Computed values

Task: estimate the MEAM (force field) result for MnFe2Ni3 [Pmma].
Answer: atomic volume 11.6 Å^3/atom

Task: estimate the PBEsol result for Pt7NiGe3Si5 [Pm] (-2.4% biaxial strain in the (001) plane).
Answer: density of states within about 0.4 eV of the Fermi energy 0.300 states/eV per atom, strain-induced change in total energy 14.13 meV atom⁻¹ and mean in-plane stress (negative in compression) -6.157 GPa

Q: What does PBE give for Sn2SeTe [R-3m] (+4.5% uniaxial deformation along [1-100])?
A: The lattice parameter a is 4.550 angstrom, the length of lattice vector c is 42.33 angstrom, the mass density is 5.994 g/cc, the mean nearest-neighbor separation is 3.099 angstrom, the shortest Sn–neighbor distance in the first coordination shell is 3.039 angstrom and the maximum first-shell bond length around tin is 3.219 angstrom.

Task: estimate the CHGNet 0.3.0 (machine-learned potential) result for GaB2P3 [Cmc21] (+2.4% isotropic strain within the (100) plane).
Answer: strain-induced change in total energy 6.790 meV atom⁻¹ and mean in-plane stress (negative in compression) 2.961 GPa

Task: estimate the MACE-MPA-0 (machine-learned potential) result for AuSn2 [Fm-3m].
Answer: bulk elastic modulus 68 GPa

Task: estimate the PBE+D3 result for 3C-GaP (+1.6% isotropic strain within the (001) plane).
Answer: atomic volume 21.3 Å^3/atom
Measurements on unstrained GaP (F-43m) find a volume of 20.24 Å³/atom (diffraction).

Q: What does r²SCAN give for MnCu3Ni2O6 [P-3m1]?
A: The maximum site-projected spin moment is 3.880 μ_B.

Q: What does r²SCAN give for orthorhombic ZnSiN2 [Pna21] (+0.5% biaxial strain in the (001) plane)?
A: The computed electronic band gap is 3.82 eV.